DFT results

Experimentally, Mg0.5Zn0.5O (alloy, P63mc) has a band gap of 4.5 eV (film). With TPSS, we obtain for ordered Mg0.5Zn0.5O (space group P-3m1, #164) (external pressure of 20 GPa) a calculated lowest direct bandgap of 2.451 eV.
Calculations on N4Ti3 (space group C2/m, #12) (lattice fixed to that of Hf3N4) with optB86b-vdW yield a calculated lowest direct bandgap of 0.798 eV.
Experimentally, CdP2 (P43212) has a band gap of 2.02 eV (single crystal, 293 K). Calculations on orthorhombic CdP2 with PBEsol yield a calculated lowest direct bandgap of 1.680 eV.
With PBEsol, we obtain for Li6S2Se (space group I4/mmm, #139) (-0.75% (001) biaxial strain) a calculated lowest direct bandgap of 3.294 eV.
Calculations on Ca2MgO6Te (space group C2/m, #12) with OFR2 yield a calculated lowest direct bandgap of 3.361 eV.
Calculations on AgBa2Br6K (space group R3, #146) with HSE06 yield a calculated lowest direct bandgap of 4.551 eV.
Calculations on I3KRb2 (space group P-3m1, #164) with HSE06 yield a calculated lowest direct bandgap of 4.803 eV.
With HSE06, we obtain for Ge6SSeTe4 (space group P3m1) a calculated lowest direct bandgap of 1.125 eV.
Measurements on unstrained C (Fd-3m) find a smallest direct gap of 7.3 eV (ultraviolet reflectance with Kramers-Kronig analysis). Calculations on C (space group Fd-3m, #227) (-1.2% (110) biaxial strain) with GLLB-SC yield a calculated lowest direct bandgap of 6.807 eV.
With B1WC, we obtain for I2Sr2Te (space group P-3m1, #164) a calculated lowest direct bandgap of 4.138 eV.
Calculations on Mg2Si2P3Sb (space group C2) (on the lattice of Mg2Si2P3As) with PBEsol+D3 yield a calculated lowest direct bandgap of 0.725 eV.
Calculations on Al3GaSb2Bi2 (space group Fmm2) with PBEsol+D3(BJ) yield a calculated lowest direct bandgap of 0.411 eV.
Calculations on GaAlBP3 (space group P3m1) (+0.75% biaxial strain in the (0001) plane) with evGW0@r2SCAN yield a calculated lowest direct bandgap of 2.048 eV.
With HISS, we obtain for CdMg2O4Zn (space group Cm, #8) (+1% (001) biaxial strain) a calculated lowest direct bandgap of 3.801 eV.
When Ba2ScTaO6 (Fm-3m) is measured, the band gap is 4.66 eV (powder, diffuse reflectance). Calculations on Ba2ScTaO6 (space group P4/mmm) with ωB97X yield a calculated lowest direct bandgap of 9.509 eV.
Calculations on O3Te (space group Pnma, #62) with SOGGA11 yield a calculated lowest direct bandgap of 1.284 eV.
With HSE06, we obtain for OsRuSb4 (space group P2/m) a calculated lowest direct bandgap of 1.204 eV.
In experiments on Ba2BiO6Ta (R-3), the band gap is 3.2 eV (film, 40 nm, optical absorption). Calculations on monoclinic Ba2BiO6Ta with DD-RSH-CAM yield a calculated lowest direct bandgap of 4.288 eV.
Calculations on Ca2PbCl6 (space group C2/m) with HSE06 yield a calculated lowest direct bandgap of 4.848 eV.
Calculations on ordered AlAs0.4Sb0.6 (space group Imm2, #44) with r2SCAN+rVV10 yield a calculated lowest direct bandgap of 1.037 eV.
Measurements on CdTe (hexagonal, P63mc) find an optical gap of 1.41 eV (SILAR-grown polycrystalline film, 272 nm thick, grain size about 22 nm). Calculations on wurtzite CdTe (space group P63mc) (-0.5% uniaxial strain along [0001]) with HSE06 yield a calculated lowest direct bandgap of 1.562 eV, a strain-induced change in total energy of 0.150 meV atom⁻¹ and a uniaxial stress (tension positive) of -0.274 GPa.
With GW (G0W0 from HSE06), we obtain for BaBiO6PbTa (space group Cm, #8) a calculated lowest direct bandgap of 3.374 eV.
Calculations on Ba2Cl2MgS2 (space group I4/mmm, #139) with PBEsol+D3(BJ) yield a calculated lowest direct bandgap of 2.844 eV.
In the lab, Y2O3 (Ia-3) shows a band gap of 5.6 eV (approximate). Calculations on Y2O3 (space group Pbcn) with DD-r2SCANH yield a calculated lowest direct bandgap of 7.106 eV.
With HSE06, we obtain for BeCdO2 (space group I-42d, #122) (external pressure of 12 GPa) a calculated lowest direct bandgap of 3.255 eV.
In the lab, MgO (rock-salt, Fm-3m) shows a band gap of 7.8 eV (approximate). With HSE06, we obtain for MgO (space group R3m) a calculated lowest direct bandgap of 5.229 eV.
Calculations on ordered Ge0.125Si0.875C (space group P-4m2, #115) with HSE06 yield a calculated lowest direct bandgap of 2.216 eV.
Calculations on NaH3N3C3O3Cl (space group R3m, #160) with GW (G0W0 from HSE06) yield a calculated lowest direct bandgap of 9.031 eV.
When MgSiO3 (enstatite, Pbca) at ambient pressure is measured, the band gap is 8.8 eV (300 K, normal-incidence specular reflectance). Calculations on MgSiO3 (space group R32) (at 8 GPa) with HSE06 yield a calculated lowest direct bandgap of 7.811 eV.
Calculations on K3Ta2SbO9 (space group P-3m1) with evGW0@PBEsol yield a calculated lowest direct bandgap of 5.185 eV.
Calculations on Al2GaIn2N5 (space group Imm2, #44) with GW (G0W0 from PBEsol) yield a calculated lowest direct bandgap of 2.022 eV.
With evGW0@r2SCAN, we obtain for ordered Rb2Se0.5Te0.5 (space group R-3m, #166) a calculated lowest direct bandgap of 3.708 eV.